Computed values

PbTaS2 (P63/mmc); r2SCAN; net magnetization: 0.00 μB/atom
V6Ge2C (C2/m); r2SCAN; enthalpy of formation: -0.41 eV atom⁻¹
K2LiScSb2 (C222); r2SCAN; atomic volume: 32.3 Å3/atom
PdNb2S6 (C2/m); r²SCAN+rVV10; net magnetization: 0.00 μB/atom
OsAl (Pm-3m); r2SCAN; enthalpy of formation: -0.44 eV atom⁻¹ [measured: formation enthalpy -77 kJ/mol (powder, direct synthesis calorimetry)]
Cs2Cr7As6 (C2/m); PBE; mass per unit volume: 5.51 g cm⁻³; ΔE vs. competing phases: 16 meV per atom; cohesive energy: 3.43 eV atom⁻¹; DOS(EF): 0.49 per eV per atom
CaC4O4 (I4_1/amd); r2SCAN; mass per unit volume: 2.08 g cm⁻³; ΔE vs. competing phases: 352 meV per atom; cohesive energy: 6.11 eV atom⁻¹
zinc-blende MnSe (F-43m); r²SCAN+rVV10; theoretical Eg^dir: 2.17 eV [measured: MnSe (F-43m): band gap 3.4 eV (film)]
Ta2N (Pbcn), no spin; r2SCAN; mass per unit volume: 15.68 g cm⁻³; cohesive energy: 7.93 eV atom⁻¹; DOS(EF): 0.376 per eV per atom [measured: Ta2N (P63/mmc): density 15.6 g/cm³ (300 K, bulk material), cohesive energy 7.98 eV per atom (atomization enthalpy at 298 K, thermochemical cycle)]
LaWN3 (C222_1); r2SCAN; mass per unit volume: 5.68 g cm⁻³; ΔE vs. competing phases: 251 meV per atom; cohesive energy: 6.22 eV atom⁻¹
RhO2H (C2/m); r2SCAN; atomic volume: 9.2 Å3/atom
MoMnP (P-62m); r2SCAN; mass per unit volume: 7.88 g cm⁻³; ΔE vs. competing phases: 21 meV per atom; cohesive energy: 4.57 eV atom⁻¹; DOS(EF): 0.45 per eV per atom
Ce2GdTh5 (I4mm); r2SCAN; mass per unit volume: 10.48 g cm⁻³; ΔE vs. competing phases: 46 meV per atom; cohesive energy: 5.16 eV atom⁻¹; DOS(EF): 1.51 per eV per atom
Ta8CoTe (C2/m); r²SCAN+rVV10; atomic volume: 18.7 Å3/atom
LaPtAuSi2 (I4mm); r2SCAN; mass per unit volume: 10.08 g cm⁻³; ΔE vs. competing phases: 137 meV per atom; cohesive energy: 5.34 eV atom⁻¹; DOS(EF): 0.45 per eV per atom
MgNi4B (P6/mmm); r2SCAN; net magnetization: 0.00 μB/atom
Mn2Fe3F15 (C2/c); r²SCAN+U; atomic volume: 12.8 Å3/atom
Mn6Ir2N (I4/mmm); r2SCAN; maximum local magnetic moment: 3.17 Bohr magnetons; magnetic polarization J: 0.00 T; absolute DOS spin polarization at EF: 0.0 %; magnetic energy difference ΔE = E_other − EFM (lowest-energy other order): -345 meV per magnetic atom
Sc4Ni3Al4Si4 (I4/mmm); PBE; atomic volume: 16.2 Å3/atom
CoAs (Pnma); PBE; enthalpy of formation: -0.28 eV atom⁻¹ [measured: formation enthalpy -13.6 kcal/mol, or -0.295 eV/atom (CoP type, 298 K)]
TiNb2O7 (Cm); r2SCAN; enthalpy of formation: -3.01 eV atom⁻¹
Sc5Mg3Rh2Cd2 (F-43m); PBEsol; net magnetization: 0.00 μB/atom
IrTe2Cl (Pca2_1); r²SCAN with spin-orbit coupling; energy gap from the r2SCAN meta-GGA with spin-orbit interaction: 1.30 eV
ordered Cs0.5Rb1.5Te (P2_1/m); r2SCAN; enthalpy of formation: -1.22 eV atom⁻¹
CsU2Se6 (Immm); r2SCAN; enthalpy of formation: -1.40 eV atom⁻¹
IrSbS (Pca2_1); r2SCAN; elastic shear modulus: 98 GPa; Young modulus: 242 GPa
NaRhSb (P4/nmm); r2SCAN; atomic volume: 22.3 Å3/atom
LaPt2Si (Amm2); r2SCAN; enthalpy of formation: -1.17 eV atom⁻¹
CuMgO2 (Pmma); r2SCAN; mass per unit volume: 5.27 g cm⁻³; ΔE vs. competing phases: 34 meV per atom; cohesive energy: 4.65 eV atom⁻¹
MgFeF6 (P42nm); r²SCAN+U; mass per unit volume: 3.30 g cm⁻³; ΔE vs. competing phases: 44 meV per atom
SrFeF6 (C2/m); r²SCAN+U; mass per unit volume: 4.16 g cm⁻³
Ba2PdO3 (Immm); r2SCAN; elastic shear modulus: 47 GPa; Young modulus: 122 GPa